α-PbO2-type SnO₂
functional: rSCAN
remark: doubtful: it includes the strain energy of another functional's geometry
heat of formation: -1.90 eV per atom
experimental value: SnO2 (tetragonal, P42/mnm): formation enthalpy = -580.7 kJ/mol (298 K)

geikielite (TiMgO₃) [R-3]
functional: DFT-LDA
remark: doubtful: it includes the strain energy of another functional's geometry
heat of formation: -3.30 eV per atom
experimental value: formation enthalpy = -1573 kJ/mol (geikielite, rhombohedral, 298 K)

WNbTe₄ [Cm]
functional: PET-OMAD-S (machine-learned potential)
remark: doubtful: it includes the strain energy of another functional's geometry
heat of formation: -0.27 eV per atom

SnNi₃ [Pmmn]
functional: GGA-PBE
heat of formation: -0.18 eV per atom
experimental value: SnNi3 (P63/mmc): formation enthalpy = -93.8 kJ/mol, or -0.243 eV per atom

2H-CoBaO₃
functional: GGA-PBE
remark: doubtful: it includes the strain energy of another functional's geometry
heat of formation: -1.84 eV per atom

NiFeB₂ [Pmn2₁]
functional: GGA-PBEsol
heat of formation: -0.40 eV per atom

Co₃Ge₂SeS [R3m]
functional: PET-OMat-S (machine-learned potential)
heat of formation: -0.19 eV per atom

SnPbCs₂I₅Br [Pmmm]
functional: SevenNet-l3i5 (machine-learned potential)
heat of formation: -1.13 eV per atom

Ge₂SnSi₃N₈ [Pm]
functional: SevenNet-l3i5+D3(BJ) (machine-learned potential)
heat of formation: -0.55 eV per atom

tetragonal LaOBiS₂
functional: MACE-MPA-0+D3(BJ) (machine-learned potential)
heat of formation: -1.95 eV per atom

Co₅FeMn₂ [I4/mmm]
functional: GGA-PBE
remark: doubtful: it includes the strain energy of another functional's geometry
heat of formation: 0.00 eV per atom

SnC2Si2 [Cm]
functional: GGA-PBEsol
heat of formation: 0.49 eV per atom

PtAuSn6Ge2 [P1]
functional: GGA-PBEsol
heat of formation: -0.17 eV per atom

PtIrGeSi [Pmc2₁]
functional: DFT-LDA
remark: doubtful: it includes the strain energy of another functional's geometry
heat of formation: -0.56 eV per atom

Zn₂Mg₅O₇ [R-3m]
functional: GGA-PBEsol
heat of formation: -2.41 eV per atom

Zr3GeSi2N8 [Pm]
functional: AM05
remark: doubtful: it includes the strain energy of another functional's geometry
heat of formation: -0.97 eV per atom

Cr₃Ag₂Se₆Te [P-62m]
functional: GGA-PBEsol
heat of formation: -0.28 eV per atom

TaSiC₂ [R3m]
functional: PET-MAD-S 1.6 (machine-learned potential)
heat of formation: -0.06 eV per atom

IrRu [P-6m2]
functional: GGA-PBE
heat of formation: -0.04 eV per atom

Ru₃CoSi₈ [Pm-3m]
functional: GGA-PBEsol
remark: doubtful: it includes the strain energy of another functional's geometry
heat of formation: -0.38 eV per atom

SnGeBi₄Te₈ [P-1]
functional: SCAN
remark: doubtful: it includes the strain energy of another functional's geometry
heat of formation: -0.13 eV per atom

Ir5CoAl6 [Cmmm]
functional: PET-OMat-S (machine-learned potential)
heat of formation: -0.90 eV per atom

NbMnLiO₄ [P4₃22]
functional: r²SCAN
remark: doubtful: it includes the strain energy of another functional's geometry
heat of formation: -2.48 eV per atom

PtSeTe [P3m1], nanosheet, 1-layer
functional: DFT-LDA
remark: doubtful: it includes the strain energy of another functional's geometry
heat of formation: -0.15 eV per atom